Simulation summary

[DFT-r2SCAN] HfTi₃N (space group Pmn2₁): bulk modulus = 143 GPa
[DFT-r2SCAN] CoPd₇Ga₄ (space group Pm): bulk modulus = 163 GPa
[DFT-r2SCAN] tetragonal Mn3Ge (space group I4/mmm): bulk modulus = 122 GPa [expt.: Mn3Ge (hexagonal, P63/mmc): bulk modulus 66 GPa (resonant ultrasound spectroscopy)]
[DFT-r2SCAN] NiSbP (space group Cc): bulk modulus = 81 GPa